Computed values

| Formula | Space group | Case | Functional | Volume per atom [Å^3/atom] | experiment |
|---|---|---|---|---|---|
| Mg4 S6 Si1 | Cc | - | DFT (r2SCAN) | 21.5 | - |
| GeSi2O6 | C2 | - | PBE0 | 13.3 | - |
| TiSi2O6 | C2/c | - | HSEsol | 11.4 | - |
| NiIrP (nickel iridium phosphide) | Pnma | - | DFT (r2SCAN) | 12.7 | - |
| Ge1 Hf1 Se3 | R-3 | - | r2SCAN+rVV10 | 24.8 | - |
| RbTa3O8 (rubidium tantalum oxide) | P21/m | spin-paired calculation | DFT (r2SCAN) | 15.8 | - |
| BaLa2F8 (barium lanthanum fluoride) | C2/m | - | r2SCAN+rVV10 | 15.7 | - |
| Hf4N (hafnium nitride) | Pm-3m | - | DFT (r2SCAN) | 18.2 | - |
| YIr4B4 (yttrium iridium boride) | P42/nmc | - | DFT (r2SCAN) | 11.9 | - |
| Ga8 Mg16 N32 P7 Sb1 | Cm | - | r2SCANh | 11.1 | - |
| W-Pd compound W31Pd | Fm-3m | - | DFT (r2SCAN) | 15.9 | - |
| pyrite-type MgSe2 | Pa-3 | - | DFT (r2SCAN) | 22.6 | - |
| O8 Sr1 Te3 | P42/m | - | DFT (r2SCAN) | 13.3 | volume 13.15 Å³/atom (295 K, diffraction) |
| As1 La5 S4 | I4/mmm | - | DFT-PBEsol | 25.3 | - |
| As12 Ge7 Mg8 P4 Pb1 | P1 | - | r2SCANh | 24.3 | - |
| C2 O12 P2 Sn4 | P21/c | - | DFT (r2SCAN) | 15.5 | - |
| γ2-Cr5Al8 | - | - | DFT (r2SCAN) | 14.9 | volume 14.25 Å³/atom (diffraction) |
| cubic germanium monotelluride | - | - | rev-vdW-DF2 | 27.0 | volume 27.16 Å³/atom (diffraction) |
| B2 O6 Tl2 Zr1 | R-3m | - | r2SCAN+rVV10 | 14.0 | - |
| Cl1 S1 Ti1 | Pmmn | - | r2SCAN+rVV10 | 20.1 | - |
| SrCa3Hf4O12 (strontium calcium hafnium oxide) | Pm | - | r2SCAN+rVV10 | 12.8 | - |
| CaCoO3 (calcium cobalt oxide) | C2/m | - | DFT (r2SCAN) | 10.7 | - |
| In1 O8 P2 Y1 | I-4m2 | - | r2SCAN+rVV10 | 11.4 | - |
| Cr3 Li2 O8 Sb1 | P63mc | - | r2SCAN+U | 10.1 | - |
| Hf2ZrGaN (hafnium zirconium gallium nitride) | Cmcm | - | DFT (r2SCAN) | 16.6 | - |
| NaAlSe2 | I4/mcm | - | DFT (r2SCAN) | 23.1 | NaAlSe2 (C2/c): volume 24.88 Å³/atom (diffraction) |
| yttrium borate | Cmcm | - | DFT (r2SCAN) | 10.9 | volume 10.89 Å³/atom (diffraction) |
| Al16 Li1 O64 Si16 Sr7 | P1 | - | DFT-PBEsol | 13.6 | - |
| Ga1 N1 O2 Zn2 | Cmc21 | - | r2SCAN+rVV10 | 11.7 | - |
| Cs16 Cu16 Se15 Te1 | Fmm2 | - | HSEsol | 35.6 | - |
| CaMgO2 | Pmmn | - | DFT (r2SCAN) | 11.6 | - |
| As1 Ce4 S3 | I4/mmm | - | r2SCAN+rVV10 | 25.1 | - |